Within LDA+U, a free-standing 2D crystal of CoBr2 (two layers, turned 180°, Br over a deeper Br) is found to have a total magnetic moment per atom of 1.00 μB per atom.
Experiment gives AlAs (F-43m) a volume of 22.67 Å³/atom (diffraction). Within PET-OMAD-S+D3(BJ) (machine-learned potential), AlAs is found to have a volume per atom of 22.2 Å³ per atom.
Fe2CoNi2 (Cm) was studied in r²SCAN, where its DOS within ~0.4 eV of EF equals 0.793 states/eV per atom, its spin polarization ratio near the Fermi energy equals -65.64 % and its max. atomic spin moment ms equals 2.981 μB.
TiZrSi2 (P21/m, no. 11) was studied in PBE (remark: doubtful: it includes the strain energy of another functional's geometry), where its formation energy per atom equals -0.84 eV per atom.
Within PET-OMAD-S (machine-learned potential), NbTiZrN3 (P3m1, no. 156) is found to have a formation energy per atom of -1.69 eV per atom.
In experiments on HgS (F-43m), the volume is 25.05 Å³/atom (diffraction). wurtzite HgS was studied in CHGNet 0.3.0 (machine-learned potential), where its volume per atom equals 27.0 Å³ per atom.
HfVCN (P4/mmm) was studied in PBEsol (remark: doubtful), where its volume per atom equals 10.4 Å³ per atom.
InBr (Cmcm, no. 63) was studied in LDA, where its directionally averaged hole effective mass (harmonic mean) equals 0.241 m₀.
A free-standing 2D crystal of MoSeTe (two layers, parallel, Te over a hollow) was studied in revPBE (remark: doubtful), where its IP equals 5.39 eV.
Within HSE06@PBE, a free-standing 2D crystal of GaInS2 (two layers, turned 180°, S over a hollow) is found to have a theoretical band-gap energy of 2.26 eV.
Measurements on GaP (F-43m) find a hole mass of 0.67 m_e (300 K). Within revPBE, GaP is found to have a directionally averaged hole effective mass (harmonic mean) of 0.189 m₀.
Within vdW-DF-cx, Sn2PbBaO6 (P4/mmm, no. 123) is found to have a theoretical band-gap energy of 0.79 eV.
Within PBE, a free-standing 2D crystal of PbSrPI (two layers, parallel, Pb over I) (remark: doubtful) is found to have a work function Φ of 6.09 eV.
MoReW2Se8 (P-6m2, no. 187) (1 + 1 superlattice) was studied in PBE+D3(BJ), where its formation energy per atom equals -0.47 eV per atom.
Within PET-OMAD-S (machine-learned potential), BiBa4Sb (I4mm, no. 107) (1 + 1 superlattice) is found to have a bulk modulus B of 23 GPa.
A free-standing 2D crystal of NbSeTe (two layers, turned 180°, Se over a hollow) was studied in PBE+D3(BJ), where its DOS within ~0.2 eV of EF equals 0.970 states/eV per atom and its interlayer binding energy of the bilayer equals 0.659 J/m2.
SnGeS2Se2 (P3m1, no. 156) (1 + 1 superlattice) was studied in PBE+D3(BJ), where its density ρ equals 5.109 g/cm3, its mean nearest-neighbour distance equals 2.567 angstrom, its cell parameter a equals 3.636 angstrom, its lattice constant c equals 11.73 angstrom, its average distance between Sn and its 6 nearest neighbours equals 2.626 angstrom and its average distance between Ge and its 6 nearest neighbours equals 2.535 angstrom.
Within rev-vdW-DF2, SnAu2Lu2Ge (P3m1, no. 156) (1 + 1 superlattice) is found to have a volume per atom of 21.4 Å³ per atom.
Experimentally, Mo (Im-3m) has a plasma energy of 7.46 eV (Drude fit by eye to infrared optical constants). Experimentally, Mo (Im-3m) has a product of resistivity and mean free path of 7.7 10⁻¹⁶ Ω m² (film, 295 K, by Fuchs' model, Fuchs-Sondheimer fit of resistivity against thickness). Within PBE, Mo is found to have a DOS within ~0.4 eV of EF of 0.663 states/eV per atom, an orientationally averaged unscreened plasma frequency of 8.827 eV and a direction-averaged ρλ of 5.867 10⁻¹⁶ Ω m².
MnFeCo2Pt2Ni2 (P4/mmm) (2 + 2 superlattice) was studied in PET-OMat-S (machine-learned potential), where its bulk modulus B equals 178 GPa.
A sheet of HfSTe (two layers, parallel, Te over S) was studied in PBE+D3(BJ), where its DOS within ~0.2 eV of EF equals 0.223 states/eV per atom and its interlayer binding energy of the bilayer equals 0.278 J/m2.
Al2ScYN4 (Cm, no. 8) was studied in r²SCAN, where its density ρ equals 4.605 g/cm3, its mean nearest-neighbour distance equals 2.058 angstrom, its cell parameter a equals 10.28 angstrom, its b-axis lattice constant equals 3.076 angstrom, its lattice constant c equals 5.611 angstrom and its angle between the a and c axes of the conventional cell equals 97.57 degrees.
Within PBE+D3, TlKOSe (Pmm2, no. 25) is found to have a volume per atom of 28.0 Å³ per atom.
Within PBE+D3, a sheet of InS (remark: doubtful: it includes the strain energy of another functional's geometry) is found to have a formation energy per atom of -0.56 eV per atom.